Computed values

TaMo5 in Cmmm, at 10 GPa / PBEsol / density of states within about 0.2 eV of the Fermi level 0.495 states/eV per atom
Ta$_{4}$CN in I-4m2 / SevenNet-l3i5 (machine-learned potential) / bulk modulus 229 GPa
BSe in Fmm2 / r²SCAN+rVV10 / density 4.518 g/cm³ / mean distance to the nearest neighbour 1.900 Å / lattice constant a 3.241 Å / lattice constant b 14.53 Å / lattice constant c 5.605 Å / shortest distance from B to another atom 1.710 Å
Ga5PAs4 in I-4m2, -0.8% biaxial strain in the (001) plane / r2SCAN (remark: without LO-TO splitting) / highest zone-center phonon 362 cm⁻¹
W$_{3}$Mn in Cmmm / vdW-DF-cx / magnetic moment 0.37 μB per atom
LiCa$_{2}$La$_{3}$Co$_{3}$Cu$_{3}$ in C2 / PBEsol / volume 20.6 Å³ per atom
Mg2SiO4 in Fd-3m / PBEsol / static dielectric constant 7.8; vs observed: Mg2SiO4 (forsterite, orthorhombic, Pnma): static permittivity = 6.2
BeZn2PbTe4 in P-42m / HSE06 / calculated smallest direct gap 1.665 eV
Cu$_{2}$SnTe$_{3}$ in Imm2, +0.8% biaxial strain in the (001) plane / PBEsol+D3 / density of states within about 0.2 eV of the Fermi level 0.145 states/eV per atom
hexagonal-diamond germanium in P6$_{3}$/mmc / PET-OMAD-S (machine-learned potential) / volume 22.8 Å³ per atom; vs observed: Ge (Fd-3m): volume = 22.63 Å³/atom (diffraction)
In$_{3}$PS$_{3}$ in Cm / M06-SX / calculated smallest direct gap 1.790 eV
SrCaPd$_{2}$Si$_{2}$ in P4mm / PET-OMat-S (machine-learned potential) (remark: without LO-TO splitting) / highest zone-center phonon 259 cm⁻¹
ZnAlBSe$_{4}$ in I-4 / r2SCAN / electron effective mass 0.24 electron masses
Mg$_{4}$PdAl in I422 / r2SCAN / phonon-limited resistivity at 300 K 8.3 μΩ cm
K4Pt2SeS3 in C2 / PBEsol / electron effective mass 0.61 electron masses
RhPt in P4/mmm / r²SCAN+SOC / density of states within about 0.2 eV of the Fermi level 1.565 states/eV per atom
Cd$_{2}$Hg$_{3}$STe$_{4}$ in R3m / PBEsol / bulk modulus 44 GPa
Sr$_{2}$MnPbTe$_{4}$ in P2/m / r2SCAN / volume 33.9 Å³ per atom
RhPt5 in Cmmm / r2SCAN (remark: without LO-TO splitting) / highest zone-center phonon 198 cm⁻¹
SnGeO$_{4}$ in Pmmm, +4.5% uniaxial strain along [100] / r2SCAN / volume 10.9 Å³ per atom
Pb$_{4}$SSe$_{2}$Te in R3m / SevenNet-l3i5 (machine-learned potential) / lowest optical phonon at the zone centre (negative if imaginary) 27.17 cm⁻¹
InGaAlP$_{3}$ in Imm2 / GFN1-xTB (tight binding) / elastic Debye temperature 353.3 K
Ag2LiAsSe4 in I-4 / PBEsol (remark: without LO-TO splitting) / highest zone-center phonon 353 cm⁻¹
Ti$_{2}$TaIr in P4$_{2}$/mmc / PET-MAD-S 1.6 (machine-learned potential) / elastic constant C44 71.71 GPa / Poisson's ratio (Hill average) 0.332 / longitudinal speed of sound in a polycrystal 4.605 km/s / transverse speed of sound in a polycrystal 2.309 km/s / elastic Debye temperature 305.0 K
WMo$_{4}$C$_{5}$ in P-6m2 / mBEEF / density of states within about 0.2 eV of the Fermi level 0.192 states/eV per atom
Hf$_{2}$V$_{4}$CN$_{5}$ in P3m1 / PET-MAD-S 1.6 (machine-learned potential) / formation energy -1.28 eV per atom
SrMnSn in P4/nmm, on the lattice of BaMnSn / LDA / magnetic moment 0.00 μB per atom
GeHf$_{2}$C$_{3}$ in P3m1 / PBEsol / elastic constant C13 107.2 GPa / elastic constant C33 295.9 GPa / elastic constant C44 28.52 GPa / Poisson's ratio (Hill average) 0.356 / longitudinal speed of sound in a polycrystal 5.035 km/s / transverse speed of sound in a polycrystal 2.383 km/s
ilmenite-type lithium niobate, -1% biaxial strain in the (11-20) plane / HSE06 / lowest optical phonon at the zone centre (negative if imaginary) 173.6 cm⁻¹
MgPt2Sn in I4/mmm / r2SCAN / density 13.16 g/cm³ / mean distance to the nearest neighbour 2.795 Å / lattice constant a 4.565 Å / lattice constant c 6.455 Å / mean distance from the Sn site to its 12 nearest neighbours 2.939 Å
LaInF$_{6}$ in Fm-3m / HSE06 / calculated smallest direct gap 8.361 eV / hole mass (harmonic mean over directions) 1.172 m_e / shear modulus (Hill average) 26.64 GPa / Young's modulus (Hill average) 71.45 GPa / elastic constant C11 188.1 GPa / elastic constant C12 18.17 GPa
LaZnPO in R-3m, -1.5% uniaxial strain along [11-20] / PBEsol / lowest optical phonon at the zone centre (negative if imaginary) 70.39 cm⁻¹